Simulation summary

1. Rb2Mn3Se4 in Ibam, orthorhombic: hybrid DFT (HSE06) calculated band gap 3.28 eV
2. Pb2PtI6 in C2/m, monoclinic: hybrid DFT (HSE06) calculated band gap 2.22 eV
3. WSe2 (tungsten diselenide) in P-6m2, hexagonal: hybrid DFT (HSE06) calculated band gap 1.91 eV [measured: WSe2 (P-6m2): optical gap = 1.74 eV (film, 1 layer, 0 K, photoluminescence of the neutral exciton)]
4. matlockite-type lead fluoroiodide: hybrid DFT (HSE06) calculated band gap 3.14 eV
5. AlAsO4 (aluminum arsenate) in C222_1, orthorhombic: hybrid DFT (HSE06) calculated band gap 6.23 eV
6. LaThTaO6 in Cc, monoclinic: DFT (r2SCAN) calculated band gap 4.42 eV
7. TlI-type tin monosulfide: hybrid DFT (HSE06) calculated band gap 0.64 eV [measured: SnS (orthorhombic, Pnma): band gap = 1.11 eV (single crystal, 77 K, indirect, optical absorption)]
8. NaRaSF in P4/nmm, tetragonal: hybrid DFT (HSE06) calculated band gap 3.96 eV
9. TlNO3 (thallium(I) nitrate) in Pnma, orthorhombic: hybrid DFT (HSE06) calculated band gap 4.14 eV
10. Mn5AsTe8 in P3m1, trigonal: hybrid DFT (HSE06) calculated band gap 0.84 eV
11. Bi2CdSe4 in R-3m: hybrid DFT (HSE06) calculated band gap 0.97 eV
12. LiClO4·H2O in P1: GW (G0W0@r²SCAN) calculated band gap 10.20 eV
13. RuO2 in P42/mnm: hybrid DFT (HSE06) calculated band gap 0.61 eV [measured: band gap = 0 eV (rutile, metallic, no gap)]
14. KCoF4 in Cmcm, orthorhombic: hybrid DFT (HSE06) calculated band gap 4.35 eV
15. Ba2InO3I in P4/nmm: hybrid DFT (HSE06) calculated band gap 2.97 eV
16. LaAl(BO3)2 in R32, rhombohedral: hybrid DFT (HSE06) calculated band gap 6.40 eV
17. Cr2F7 in C2/c, monoclinic: r²SCAN+U calculated band gap 1.11 eV
18. Sc4Os7Ge6 in Im-3m, cubic: DFT-PBE calculated band gap 0.00 eV
19. RbLiZnSe2 in I-4m2, tetragonal: HSEsol calculated band gap 2.91 eV
20. ThSeS in P21/m: hybrid DFT (HSE06) calculated band gap 1.20 eV
21. NaNO3 (sodium nitrate) in C2/c, monoclinic: DD-r²SCANH calculated band gap 8.92 eV
22. TlSrTaO4 in Cmcm, orthorhombic: hybrid DFT (HSE06) calculated band gap 3.59 eV
23. NaBe(SO4)(OH) in P2_1/c, monoclinic: DD-r²SCANH calculated band gap 10.80 eV
24. SrYRu3Si3 in P4/nmm: DFT (r2SCAN) calculated band gap 0.00 eV
25. lacroixite (NaAl(PO4)F): hybrid DFT (HSE06) calculated band gap 7.78 eV
26. CoSeCl in C2/m, monoclinic: hybrid DFT (HSE06) calculated band gap 2.14 eV
27. ordered Cs0.5Na0.5H in P4/nmm, tetragonal: DFT (r2SCAN) calculated band gap 3.22 eV
28. AlP2O5N in Fmm2, orthorhombic: DFT (r2SCAN) calculated band gap 5.85 eV
29. CsInSe2 in I4/mcm: r²SCANh calculated band gap 2.82 eV [measured: CsInSe2 (phase not stated): band gap = 2.81 eV]
30. Ruddlesden-Popper strontium orthotitanate: hybrid DFT (HSE06) calculated band gap 3.57 eV [measured: band gap = 3.33 eV (Ruddlesden-Popper n=1 layered perovskite, tetragonal, powder, UV-Vis diffuse reflectance)]
31. Ca4LaSbTe4 in Cmcm: hybrid DFT (HSE06) calculated band gap 0.95 eV
32. Gd2Ni2Sn in Immm, orthorhombic: DFT (r2SCAN) calculated band gap 0.00 eV